| compound | space group | case | theory | result | measured |
|---|---|---|---|---|---|
| Rb$_{2}$RhCo$_{2}$S$_{4}$ | #69 | (110) face, 9.8 Å slab | DFT-HSE06 | magnetic moment 0.44 μ_B/atom | - |
| NbCoP | #62 | - | SevenNet-l3i5 (machine-learned potential) | V/N 12.9 Å³/atom | - |
| CrPd$_{14}$Ga | #123 | neutral palladium vacancy ($\mathrm{V_{Pd}}$) (site 3 of 5), supercell size: 32 atoms | DFT-HSE06 | D(E) averaged from about 0.4 eV below to about 0.4 eV above E$_{F}$ 0.603 states/eV per atom; spin polarization near the Fermi level 46.19 %; largest atomic spin magnetic moment 3.666 μ_B | - |
| KCdBi | #129 | - | DFT-r2SCAN | V/N 34.0 Å³/atom | - |
| SiGe3O8 | P-4 | - | RS-DDH | median optical transition energy 15.76 eV | - |
| Y$_{5}$Si$_{3}$ | #193 | tin at the silicon position ($\mathrm{Sn_{Si}}$), 1 out of 12 | DFT-r2SCAN | lattice parameter along the a axis 8.497 Å; c 6.417 Å; doped-site bond distance d$_{avg}$, averaged over the 11 nearest neighbours 3.273 Å; volume change per atom 1.300 % | - |
| Cd$_{2}$Zn$_{2}$S$_{3}$Se | #8 | - | vdW-DF-cx | formation energy per atom -0.74 eV/atom | - |
| BaPtSi3 | I4mm | - | HISS | calculated E$_{g}$ 0.00 eV | band gap = 0 eV (a metal, no gap) |